First-principles data

formula; symmetry; case; functional; remark; maximum zone-center phonon frequency (no LO-TO splitting) [cm⁻¹]; lab value
anatase-type tin(IV) oxide; I41/amd, no. 141; -; DFT (PBEsol); without LO-TO splitting; 724; SnO2 (rutile, P42/mnm): highest zone-centre phonon = 782 cm⁻¹ (single crystal, B2g, Raman active)
YTiSO6; P312; -; MACE-MPA-0 (machine-learned potential); without LO-TO splitting; 667; -
Al4Ta3C6; R-3m; -; PET-OMAD-S (machine-learned potential); without LO-TO splitting; 806; -
InSbSe2Te; R3m, no. 160; -1% (0001) biaxial strain; MACE-MPA-0+D3(BJ) (machine-learned potential); without LO-TO splitting; 202; -
Al3P2As; Cc, no. 9; -; MACE-MPA-0+D3(BJ) (machine-learned potential); without LO-TO splitting; 426; -
ZrSi4C5; I-4, no. 82; -; GFN1-xTB (tight binding); without LO-TO splitting; 717; -
H2MnO2; -; nanosheet, biaxial in-plane strain ε = +1%; r2SCAN meta-GGA; without LO-TO splitting; 3843; -
tetragonal silicon(IV) sulfide; -; -4.5% strain along [100], no Poisson relaxation; DFT (PBEsol); without LO-TO splitting; 552; unstrained SiS2 (bulk chain structure of edge-sharing tetrahedra, Ibam): highest zone-centre phonon = 630 cm⁻¹ (Raman)
μ-Ta6Co7; -; -; MACE-MPA-0 (machine-learned potential); without LO-TO splitting; 283; -
Cs3SbAsBr9; P3m1, no. 156; -; PET-OMat-S (machine-learned potential); without LO-TO splitting; 218; -
PbHg4S5; Imm2, no. 44; -; PET-OMat-S (machine-learned potential); without LO-TO splitting; 248; -
MnOTe; Imm2; -; MACE-MPA-0 (machine-learned potential); "doubtful; without LO-TO splitting"; 462; -